{"formula": "trigonal W4Se5Te3", "sg": "P3m1, No. 156", "case": "ε_[1-100] = +2%, uniaxial", "xc": "rVV10", "mean atomic volume [A^3/atom]": 23.5}
{"formula": "tetragonal YCo2SiAs", "sg": "I4mm, No. 107", "xc": "rev-vdW-DF2", "mean atomic volume [A^3/atom]": 15.0}
{"formula": "hexagonal Cr3N", "sg": "P6_322, No. 182", "xc": "PBEsol", "mean atomic volume [A^3/atom]": 9.9}
{"formula": "monoclinic ZnCdHg2SeS2Te", "sg": "Pm, No. 6", "xc": "Stillinger-Weber (force field)", "mean atomic volume [A^3/atom]": 26.3}
{"formula": "trigonal InGaP2", "sg": "P3m1, No. 156", "xc": "r2SCAN", "mean atomic volume [A^3/atom]": 22.9}
{"formula": "SrZnSi", "sg": "P63/mmc", "xc": "optB86b-vdW", "mean atomic volume [A^3/atom]": 23.6}
{"formula": "orthorhombic Zr3MoW2Si3", "sg": "Amm2, No. 38", "xc": "HSEsol", "mean atomic volume [A^3/atom]": 16.3}
{"formula": "trigonal Sn2TiTe6", "sg": "P-3m1, No. 164", "xc": "r²SCAN+rVV10+SOC", "mean atomic volume [A^3/atom]": 31.0}
{"formula": "rhombohedral vanadium aluminum carbide", "sg": "R-3m, No. 166", "xc": "HSE06", "mean atomic volume [A^3/atom]": 11.9}
{"formula": "Ba3Be3AsP2H3", "sg": "R3", "xc": "SCAN+rVV10", "mean atomic volume [A^3/atom]": 17.6}
{"formula": "rhombohedral Ga4AlP2As3", "sg": "R3m, No. 160", "case": "-1.5% isotropic strain within the (0001) plane", "xc": "PBEsol", "mean atomic volume [A^3/atom]": 21.2}
{"formula": "FeGe2", "sg": "Fmmm", "xc": "HSE06", "mean atomic volume [A^3/atom]": 14.8}
{"formula": "L12 NbIr3", "case": "ε_[110] = +2%, uniaxial", "xc": "HSE06", "mean atomic volume [A^3/atom]": 14.8, "experimental value": "unstrained NbIr3 (Pm-3m): volume 14.75 Å³/atom (diffraction)"}
{"formula": "Zn2Cd4SeTe5", "sg": "P3m1", "xc": "CHGNet 0.3.0 (machine-learned potential)", "mean atomic volume [A^3/atom]": 32.8}
{"formula": "Ru3As7P5", "sg": "P1", "case": "+1% uniaxial strain along [010]", "xc": "r2SCAN", "mean atomic volume [A^3/atom]": 17.7}
{"formula": "Ga4N2PAs", "sg": "Pmm2", "xc": "PET-MAD-S 1.6 (machine-learned potential)", "mean atomic volume [A^3/atom]": 16.0}